Calculated properties

compound  symmetry  functional  result
tetragonal Y2Si3O3N4  P-42_1m  PBEsol ΔSCF, scaled to measurement  position of the lowest-energy 4f-5d absorption band of trivalent cerium 2.84 eV; E_em(Ce³⁺, 5d → 4f) 2.60 eV
orthorhombic SrBaP2O7  Cmc2_1  PBEsol ΔSCF, scaled to measurement  position of the lowest-energy 4f-5d absorption band of trivalent cerium 3.90 eV; E_em(Ce³⁺, 5d → 4f) 3.60 eV
SrIF  P4/nmm  PBEsol ΔSCF, scaled to measurement  position of the lowest-energy 4f-5d absorption band of trivalent cerium 3.75 eV; E_em(Ce³⁺, 5d → 4f) 3.60 eV
triclinic Ca2P2F13Cl  P-1  PBEsol ΔSCF, scaled to measurement  position of the lowest-energy 4f-5d absorption band of trivalent cerium 4.40 eV; E_em(Ce³⁺, 5d → 4f) 4.23 eV
monoclinic AlCa2F7  C2/m  PBEsol ΔSCF, scaled to measurement  position of the lowest-energy 4f-5d absorption band of trivalent cerium 4.51 eV; E_em(Ce³⁺, 5d → 4f) 3.92 eV
hurlbutite (CaBe2P2O8)  -  PBEsol ΔSCF, scaled to measurement  position of the lowest-energy 4f-5d absorption band of trivalent cerium 3.93 eV; E_em(Ce³⁺, 5d → 4f) 3.76 eV
hexagonal MgYSi4N7  P6_3  PBEsol ΔSCF, scaled to measurement  position of the lowest-energy 4f-5d absorption band of trivalent cerium 2.47 eV; E_em(Ce³⁺, 5d → 4f) 1.89 eV
Sr3H4(BH4)2  Immm  PBEsol ΔSCF, scaled to measurement  position of the lowest-energy 4f-5d absorption band of trivalent cerium 2.07 eV
SrYSi4N7  P63mc  PBEsol ΔSCF, scaled to measurement  position of the lowest-energy 4f-5d absorption band of trivalent cerium 2.49 eV; E_em(Ce³⁺, 5d → 4f) 1.87 eV
PbFCl-type CaBrF  P4/nmm  PBEsol ΔSCF, scaled to measurement  position of the lowest-energy 4f-5d absorption band of trivalent cerium 4.06 eV; E_em(Ce³⁺, 5d → 4f) 3.75 eV